When triclinic RbAgIn2Zr2F16 [P-1] is calculated with DFT-HSE06, the magnetic moment per atom is 0.00 Bohr magnetons per atom.
When orthorhombic Pt4Sn [Cmmm] is calculated with DFT-r2SCAN, the ΔEf is -0.29 eV per atom.
We ran DFT-r2SCAN on the monoclinic CsKSr2Mg8Al6Si2N16 (102) surface [P2/m] and found that its ionization energy is 2.68 eV.
When orthorhombic GeOsSe [Pmn2_1] is calculated with a fit to the RPA's screening (on r²SCAN's bands), the inverse screening radius is 1.41 Å⁻¹.
We ran r²SCAN+rVV10 on BaCrP [P4/nmm] and found that its average volume per atom is 27.9 Å3/atom.
When orthorhombic Si7C7H4 [Amm2] is calculated with r²SCAN+rVV10, the average volume per atom is 9.9 Å3/atom.
We ran DFT-r2SCAN on the (20-21) surface of kotulskite (palladium monotelluride) and found that its surface energy per unit area is 0.47 J m⁻².
When cubic Ti3SnO [Pm-3m] is calculated with r²SCAN+rVV10, the ΔEf is -1.32 eV per atom.
We ran r²SCAN0 on orthorhombic RbCa23BiZr3O32 [Amm2] and found that its ΔEf is -3.12 eV per atom.
When triclinic Er6NiAl5O18 [P-1] is calculated with DFT-r2SCAN, the ΔEf is -3.49 eV per atom.
When the trigonal ReTc3O (0001) surface [P-3m1] is calculated with DFT-r2SCAN, the surface energy per unit area is 0.04 J m⁻².
When the (100) surface of monoclinic CuGeO3 (copper germanate) [C2/m] is calculated with r²SCAN+U+rVV10, the ionization energy is 7.46 eV.
We ran DFT-r2SCAN on rhombohedral ScRhZrRuTe2 [R3m] and found that its D_calc is 7.97 g cm⁻³, its energy above the convex hull of competing phases is 11 meV/atom and its cohesion energy is 5.33 eV per atom.
When cubic AcSCl [F-43m] is calculated with HSE06's gap, shifted by Allen-Heine-Cardona theory (r²SCAN) and a learned potential's expansion (of a structure that only it relaxed), the Eg (300 K, r2SCAN phonons) is 4.25 eV.
We ran DFT-r2SCAN on monoclinic Al32AsP31 [Pm] and found that its average volume per atom is 20.7 Å3/atom.
When monoclinic CaMgAl2Si2N6 [Pc] is calculated with TASK, the computed energy difference ΔEg between the smallest direct and fundamental band gaps in TASK is 0.08 eV.
We ran r²SCAN+rVV10 on Bi2Mg4Al8Te13 [I-4] and found that its ΔEf is -0.60 eV per atom.
We ran DFT-r2SCAN on rhombohedral Si5As6O25 [R3] and found that its ion-clamped dielectric constant (r²SCAN) is 2.76.
When tetragonal Ni7Si [P4/mmm] is calculated with DFT-r2SCAN, the shear modulus μ is 106 GPa and the Young's modulus is 276 GPa.
When 2H-LiNbS2 is calculated with DFT-HSE06, the computed smallest direct gap is 1.99 eV and the computed band-gap energy (incl. SOC) is 1.14 eV.
We ran DFT-r2SCAN on tetragonal CoNi8 [I4/mmm] and found that its shear modulus μ is 111 GPa and its Young's modulus is 285 GPa.
We ran r²SCAN+rVV10 on rocksalt neodymium antimonide (remark: 4f moments left out) and found that its magnetic moment per atom is 0.00 Bohr magnetons per atom. In experiments on it, the saturation moment per atom is 1.405 μB (single crystal, in a saturating field, 1.8 K, high-field magnetization).
We ran DFT-r2SCAN on monoclinic Mg5PtV12O36 [C2/m] and found that its D_calc is 4.18 g cm⁻³, its energy above the convex hull of competing phases is 29 meV/atom and its cohesion energy is 5.74 eV per atom.
When orthorhombic LaYN2 [Pnma] is calculated with DFT-r2SCAN, the D_calc is 5.52 g cm⁻³ and the cohesion energy is 6.04 eV per atom.
We ran r²SCAN+rVV10 on rhombohedral Tl3SrHgTa3O14 [R-3m] and found that its bulk elastic modulus is 160 GPa.
We ran DFT-r2SCAN on tetragonal Mo3ZnSi5 [I4mm] and found that its average volume per atom is 13.7 Å3/atom.
When YSiTe3 [R-3] is calculated with r²SCAN+rVV10, the D_calc is 5.01 g cm⁻³, the energy above the convex hull of competing phases is 6 meV/atom and the cohesion energy is 4.24 eV per atom.
When andalusite (Al2SiO5) is calculated with DFT-HSE06, the computed electronic band gap is 6.86 eV. Experimentally, Al2SiO5 (Pnnm) has a band gap of 9.2 eV (andalusite, 300 K, normal-incidence specular reflectance).
We ran DFT-r2SCAN on orthorhombic MgSc2Se4 (magnesium scandium selenide) [Cmcm] and found that its bulk elastic modulus is 64 GPa.
When tetragonal NiSn2Sb [I-42d] is calculated with r²SCAN+rVV10, the computed electronic band gap is 0.00 eV.
When orthorhombic Na5InO4 [Pmmn] is calculated with DFT-r2SCAN, the ΔEf is -1.58 eV per atom.
When LiBeSnPN4 [Pc] is calculated with DFT-r2SCAN, the D_calc is 4.63 g cm⁻³, the energy above the convex hull of competing phases is 28 meV/atom and the cohesion energy is 4.62 eV per atom.